Calculated properties

HISS run on FePtNi10 (C2/m), -0.8% uniaxial strain along [010] finished: total magnetic moment per atom = 1.0 μB per atom
HSE06 hybrid DFT run on Ba2S2Se2V (#139) finished: total magnetic moment per atom = 0.1 μB per atom
r²SCAN+D3(BJ)+SOC run on VS2 (P63/mmc) finished: total magnetic moment per atom = 0.3 μB per atom
r2SCAN meta-GGA run on Co2Si (#225) (remark: doubtful) finished: total magnetic moment per atom = 0.3 μB per atom
PBEsol+SOC run on MnN (I4/mmm) finished: total magnetic moment per atom = 0.0 μB per atom
r²SCAN+SOC run on Ge2NiCl6 (P-3) finished: total magnetic moment per atom = 0.2 μB per atom
MN15-L run on 1T-Se2V (#164), biaxial ε_∥ = +1.6%, (0001) plane finished: total magnetic moment per atom = 0.3 μB per atom
r²SCAN+SOC run on GaNiO3 (#194) finished: total magnetic moment per atom = 0.2 μB per atom
r²SCAN+SOC run on L10 CoPt (P4/mmm) finished: total magnetic moment per atom = 1.2 μB per atom [experiment: net moment = 1.2 μB/atom]
r²SCAN+SOC run on AgNi5 (#123) finished: total magnetic moment per atom = 0.6 μB per atom
BLYP run on NiV (#221) finished: total magnetic moment per atom = 0.8 μB per atom
PBE0 run on CdMnTe2 (#25) (remark: not the ground state) finished: total magnetic moment per atom = 1.2 μB per atom
r2SCAN meta-GGA run on FePb2 (#69) finished: total magnetic moment per atom = 0.0 μB per atom
r2SCAN meta-GGA run on FeRhCoSi (F-43m) finished: total magnetic moment per atom = 1.4 μB per atom
HSE06 hybrid DFT run on Br6NiPt (#148) (remark: not the ground state) finished: total magnetic moment per atom = 0.2 μB per atom
r2SCAN meta-GGA run on CuSiSO2 (Pmc21), at 4 GPa (remark: doubtful) finished: total magnetic moment per atom = 0.1 μB per atom
HSE06 hybrid DFT run on TbTlSe2 (R-3m) finished: total magnetic moment per atom = 1.5 μB per atom
DFT-LDA run on VPbO2 (R-3m), +1% uniaxial strain along [11-20] finished: total magnetic moment per atom = 0.4 μB per atom
mBEEF run on Sm3CoSn (Pm-3m), on the lattice of La3CoSn (remark: doubtful) finished: total magnetic moment per atom = 3.4 μB per atom
DFT (PBEsol) run on Co2SnZn (#225), biaxial ε_∥ = +0.8%, (110) plane finished: total magnetic moment per atom = 0.1 μB per atom
HISS run on Ba2FeO3 (#71) (remark: doubtful: it relaxed to a cell whose proportions differ from the given one's by over 8%) finished: total magnetic moment per atom = 0.7 μB per atom
optB88-vdW run on PtMn (P4/mmm), +2.25% biaxial strain in the (110) plane, other dimensions held finished: total magnetic moment per atom = 0.0 μB per atom
r²SCAN+SOC run on As2CrCu3 (#115) finished: total magnetic moment per atom = 0.4 μB per atom
r²SCAN-L run on rhombohedral FeLaO3, uniaxial [0001] strain of -3% finished: total magnetic moment per atom = 0.8 μB per atom [experiment: unstrained FeLaO3 (orthorhombic perovskite, Pnma): saturation moment per atom = 0.0088 μB (single crystal, in a saturating field, weak ferromagnetic moment of canted antiferromagnet, bulk)]
DFT (PBEsol) run on GdRu2 (#227) (remark: not the ground state) finished: total magnetic moment per atom = 0.0 μB per atom [experiment: GdRu2 (MgZn2 type, P63/mmc): saturation moment per atom = 2.1 μB (0 K)]
LDA+U run on PdFeOTe (P4/nmm), at 4.5 GPa finished: total magnetic moment per atom = 1.0 μB per atom
DFT (PBEsol) run on AlFe2Mn4Pb (#139) (remark: doubtful) finished: total magnetic moment per atom = 1.6 μB per atom
WC run on Sc2HfMn (P4/mmm) finished: total magnetic moment per atom = 0.4 μB per atom
WC run on La2Mn2O3S2 (#139) (remark: not the ground state) finished: total magnetic moment per atom = 1.1 μB per atom
HSE06 hybrid DFT run on Nb3Fe3Ni3InGa2 (Imm2) finished: total magnetic moment per atom = 0.6 μB per atom
optB88-vdW+U+SOC run on MnO (Cmc21) finished: total magnetic moment per atom = 0.0 μB per atom
PBEsol+SOC run on Co2O3Sr (#65) (remark: doubtful) finished: total magnetic moment per atom = 0.6 μB per atom